Within HSE06@PBE, tetragonal Ga$_{2}$BP$_{3}$ (space group I$\bar{4}$m2) is found to have a theoretical bandgap of 1.39 eV.
Within LDA, trigonal In$_{4}$P$_{3}$As (space group P3m1) (+2.4% uniaxial strain along [0001], other dimensions held) (remark: doubtful: the result may owe much to the strain of another method's geometry) is found to have a theoretical bandgap of 0.00 eV.
monoclinic LiRbI$_{2}$O$_{6}$ (space group Pm) was studied in HSE06, where its theoretical bandgap equals 4.82 eV.
tetragonal RbBr$_{2}$ (space group I4/mmm) was studied in GW (G0W0 from r2SCAN), where its theoretical bandgap equals 4.78 eV.
Within HSE06, orthorhombic magnesium silicon nitride (+2.4% uniaxial strain along [100], other dimensions held) is found to have a theoretical bandgap of 5.27 eV. When unstrained MgSiN2 (wurtzite-type superstructure, orthorhombic, Pna21) is measured, the band gap is 5.6 eV (powder, X-ray absorption and emission spectroscopy).
Ba2NiGe (space group Cm) was studied in HSEsol, where its theoretical bandgap equals 0.00 eV.
Within DSH, monoclinic Mg$_{2}$CaTe$_{3}$ (space group C2/m) is found to have a theoretical bandgap of 2.03 eV.
rhombohedral AuYS$_{2}$ (space group R$\bar{3}$m) was studied in GW (G0W0 from HSE06), where its theoretical bandgap equals 3.34 eV.
Within r2SCAN, layered lithium cobalt oxide (space group R$\bar{3}$m) (+1.2% uniaxial strain along [1-100]) is found to have a theoretical bandgap of 1.86 eV.
V6MoW3 (space group Amm2) was studied in HISS, where its theoretical bandgap equals 0.00 eV.
TaNbMoAu (space group F-43m) was studied in HSE06, where its theoretical bandgap equals 0.00 eV.
Within HISS, tetragonal Nb$_{2}$CN (space group I4$_{1}$/amd) is found to have a theoretical bandgap of 0.00 eV.